DFT results

Formula  Space group  System  Theory  Remark  Result  expt.
zinc-blende InP  F$\bar{4}$3m  -  RPBE  without LO-TO splitting  highest phonon wavenumber at q = 0 (without LO–TO splitting) 274 1/cm  highest zone-centre phonon = 306.9 cm⁻¹ (zinc blende (B3), confocal micro-Raman)
B2 MnAu  Pm$\bar{3}$m  +3% biaxial strain in the (111) plane, other dimensions held  r2SCAN  -  average DOS within approximately ±0.4 eV of the Fermi level 0.431 states/eV per atom; largest on-site spin moment 4.259 μB  unstrained MnAu (CsCl type, tetragonally distorted at room temperature, P4/mmm): ordered moment = 4.6 μB (for Mn, extrapolated to 0 K)
Fe$_4$Pt  I4/mmm  -  EAM (force field)  without LO-TO splitting  highest phonon wavenumber at q = 0 (without LO–TO splitting) 292 1/cm  -
NiAs2V2O8  P21/c  -  PBE+U  -  largest on-site spin moment 2.700 μB  -
SnNbS$_2$Se$_2$  P3m1  at 4 GPa  LDA  -  calculated E$_{gap}$ 0.00 eV  -
VSnSe$_4$  -  nanosheet  r2SCAN  doubtful  net magnetic moment μ 0.16 μB per atom  -
Sc$_2$BiO$_4$Cl  P4/mmm  -  MACE-MPA-0 (machine-learned potential)  -  atomic volume 18.0 Å³/atom  -
RuCoPtAl3  P4mm  -  PBE  -  ρ 9.079 g/cm³; mean distance to the closest neighbouring atom 2.548 angstrom; lattice parameter a 3.017 angstrom; unit-cell parameter c 8.761 angstrom; avg. NN distance at the Ru site (14 neighbors) 2.747 angstrom  -
HfZrSi$_2$O$_8$  P$\bar{4}$m2  -  PBEsol  -  ΔE$_f$ -3.02 eV atom⁻¹  -
Sr$_2$ZnMoO$_6$  Fm$\bar{3}$m  -1% uniaxial strain along [001]  PBE  -  calculated E$_{gap}$ 2.06 eV  unstrained Sr2ZnMoO6 (I4/m): band gap = 2.7 eV (powder, diffuse reflectance)
CdHgSSe  R3m  -2% biaxial strain in the (0001) plane  Stillinger-Weber (force field)  -  E$_{strained}$ − E$_{unstrained}$ 7.826 meV atom⁻¹; average in-plane stress (σ$_{xx}$ + σ$_{yy}$)/2 (tensile > 0) -2.428 GPa  -
MnBi$_2$Te$_4$  -  nanosheet, +6% biaxial strain in its plane  PBEsol  -  mean distance to the closest neighbouring atom 3.016 angstrom; vertical height h between the lowest and highest atoms 10.05 angstrom; minimum first-shell distance around Te 2.955 angstrom; d$_{max}$ from Te to its first coordination shell 3.061 angstrom  -
SnGe$_5$Si$_2$  P3m1  P3m1 order with 10% unlike pairs  SCAN  -  ΔE$_f$ 0.08 eV atom⁻¹  -
TaNbCN  P3m1  +1.5% uniaxial strain along [0001], other dimensions held  PBEsol  -  mean distance to the closest neighbouring atom 2.047 angstrom; minimum first-shell distance around C 2.043 angstrom; d$_{max}$ from C to its first coordination shell 2.089 angstrom  -
MgS  P6$_3$mc  -  PBEsol  -  ρ 2.077 g/cm³; mean distance to the closest neighbouring atom 2.445 angstrom; lattice parameter a 4.000 angstrom; unit-cell parameter c 26.01 angstrom; avg. NN distance at the Mg site (4 neighbors) 2.446 angstrom  MgS (cubic, Fm-3m): density = 2.68 g/cm³ (theoretical density)
ThPt$_2$Ge$_2$  P4/nmm  -  LDA  -  average DOS within approximately ±0.2 eV of the Fermi level 0.411 states/eV per atom  -
Li6CS  P-6m2  -  PBE  -  atomic volume 12.7 Å³/atom  -
α-quartz SiO2  P3221  at 5 GPa  non-SCC DFTB (tight binding)  -  atomic volume 10.8 Å³/atom  SiO2 (P3221) at ambient pressure: volume = 12.55 Å³/atom (diffraction)
InSe  -  nanosheet, +0.5% biaxial strain in its plane  PBE  -  electron affinity 4.56 eV  -
CdSnS2  R-3m  -  PET-OMat-S (machine-learned potential)  -  Voigt–Reuss–Hill shear modulus 22.26 GPa; Hill Young's modulus E$_H$ 59.51 GPa; elastic stiffness c11 92.08 GPa; elastic stiffness c12 47.23 GPa; elastic stiffness c13 46.56 GPa; elastic stiffness c33 82.55 GPa  -
fluorite-type NiSi$_2$  -  -1.5% uniaxial strain along [110]  PBE  -  average DOS within approximately ±0.2 eV of the Fermi level 0.303 states/eV per atom; average Fermi velocity 6.750 10⁵ m/s; E$_{strained}$ − E$_{unstrained}$ 1.153 meV atom⁻¹; uniaxial tensile stress (negative in compression) -1.976 GPa  -
ScVBr$_6$  P$\bar{3}$1m  -2% uniaxial strain along [1-100]  rVV10  -  calculated E$_{gap}$ 0.00 eV  -
Sn$_2$CSi$_5$  Cmm2  -2.25% uniaxial strain along [010], other dimensions held  revPBE+D3(BJ)  -  E$_{strained}$ − E$_{unstrained}$ 5.167 meV atom⁻¹; uniaxial tensile stress (negative in compression) -3.677 GPa  -
SiGe  P$\bar{6}$m2  +0.8% biaxial strain in the (10-10) plane  CHGNet 0.3.0 (machine-learned potential)  -  lowest ω$_{opt}$(Γ) (< 0 if imaginary) 24.91 1/cm  -